Computed values

formula, space group, case, theory, remark, result, experiment
Ba3Lu4O9, R3, -, hybrid DFT (HSE06), -, atomic volume 16.3 Å³/atom, volume 16.24 Å³/atom (diffraction)
TaOI2, C2/m, "sheet, 2L", HISS, doubtful, hole conductivity effective mass (directional harmonic mean) 0.977 m_e, -